Simulation summary

Calculations on NbV2Sn6 in C222 with GGA-PBEsol yield a density of states within about 0.2 eV of the Fermi energy of 0.643 states/eV per atom, an electron spin polarization in an energy window around E_F of 28.85 % and a largest single-site spin moment (m_max) of 0.589 μB. With mBEEF, we obtain for Hf6CuGa2 in P-62m, hexagonal a density of states within about 0.2 eV of the Fermi energy of 0.928 states/eV per atom. Calculations on Hf4AlC2As in P-6m2, hexagonal with LDA yield a density of states within about 0.2 eV of the Fermi energy of 0.441 states/eV per atom. Calculations on V2InN in P63/mmc (on the lattice of Ti2InN) with GGA-PBEsol yield a density of states within about 0.2 eV of the Fermi energy of 0.922 states/eV per atom. With PBEsol+U+SOC, we obtain for Gd2Rh3Al in R-3m (at 2.5 GPa) a density of states within about 0.2 eV of the Fermi energy of 0.434 states/eV per atom, a largest single-site spin moment (m_max) of 6.894 μB and a maximum on-site orbital magnetic moment (absolute value) of 0.009 μB. With SCAN, we obtain for Sn5Pb3Si2 in Imm2, orthorhombic (-4.5% biaxial strain in (010), no Poisson relaxation) a density of states within about 0.2 eV of the Fermi energy of 0.099 states/eV per atom, an elastic strain energy of 47.52 meV/atom and a direction-averaged in-plane stress σ_ip (positive for tension) of -5.517 GPa. Calculations on Au8Ag in I4/mmm, tetragonal (uniaxially strained by -0.5% along [110]) with HISS yield a density of states within about 0.2 eV of the Fermi energy of 0.220 states/eV per atom. Calculations on 4H-Ag in P63/mmc, hexagonal (uniaxially strained by +2% along [11-20]) with r²SCAN yield a density of states within about 0.2 eV of the Fermi energy of 0.264 states/eV per atom, a mean carrier speed at the Fermi energy of 14.36 10⁵ m/s, an elastic strain energy of 0.725 meV/atom and a tension-positive uniaxial stress of 1.173 GPa. Calculations on Cd2ZnSb2 in P3m1 with SCAN+rVV10 yield a density of states within about 0.2 eV of the Fermi energy of 0.272 states/eV per atom. With r²SCAN, we obtain for Ti3Cu4 in I4/mmm, tetragonal a density of states within about 0.2 eV of the Fermi energy of 0.390 states/eV per atom, an electron spin polarization in an energy window around E_F of -7.22 % and a largest single-site spin moment (m_max) of 0.386 μB. Experimentally, it has an ordered moment of 0.17 μB (single crystal, for Ti, 5 K, single-crystal neutron diffraction). Calculations on Zr3SSe2Te3 in P3m1 (on the lattice of Pt3SSe2Te3) with HSE yield a density of states within about 0.2 eV of the Fermi energy of 0.159 states/eV per atom. Calculations on Co5Al in Amm2, orthorhombic (FM) with r²SCAN yield a density of states within about 0.2 eV of the Fermi energy of 0.804 states/eV per atom, an electron spin polarization in an energy window around E_F of -65.90 % and a largest single-site spin moment (m_max) of 1.833 μB. With mBEEF, we obtain for ZrTiTe4 in P2/m (remark: doubtful: the average over energy may be far from the value at the Fermi level itself, and can even change the other way) a density of states within about 0.2 eV of the Fermi energy of 0.300 states/eV per atom. With GGA-PBEsol, we obtain for CePt2Zn3 in P6/mmm, hexagonal (-3% biaxial strain in (0001), no Poisson relaxation) (remark: doubtful) a density of states within about 0.2 eV of the Fermi energy of 1.204 states/eV per atom and a largest single-site spin moment (m_max) of 0.001 μB. Calculations on AuAl in P21/m, monoclinic with r²SCAN yield a density of states within about 0.2 eV of the Fermi energy of 0.217 states/eV per atom. Calculations on ScPt2Ni in I4/mmm, tetragonal with HSE yield a density of states within about 0.2 eV of the Fermi energy of 0.419 states/eV per atom, an electron spin polarization in an energy window around E_F of -44.00 % and a largest single-site spin moment (m_max) of 1.187 μB.